At the r²SCAN+rVV10 level, a (1 1 0)-oriented surface of RuCr3 (space group P4/mmm, #123) (4.0 Å slab) (remark: doubtful: it includes the strain energy of another functional's geometry) shows a specific surface energy of 3.73 J/m2. According to optPBE-vdW, a neutral vacancy on the Sb sublattice (V_Sb) (next to 1 Al and 3 Ga) in AlGa4In2Sb7 (space group Imm2, #44) (28-atom supercell) has a theoretical ε(lowest unoccupied) − ε(highest occupied) of 0.000 eV. According to r2SCAN, Zr3GeO8 (space group P-43m) has an atomic volume of 10.8 Å^3/atom. When Zr3GeO8 (I-42m) is measured, the volume is 10.91 Å³/atom (diffraction). At the r²SCAN+rVV10 level, a Ge dopant on a Sb site (Ge_Sb) in Y3SbO7 (space group Cmcm, #63) (site fraction 1/4) shows a substitutional energy of 1.53 eV.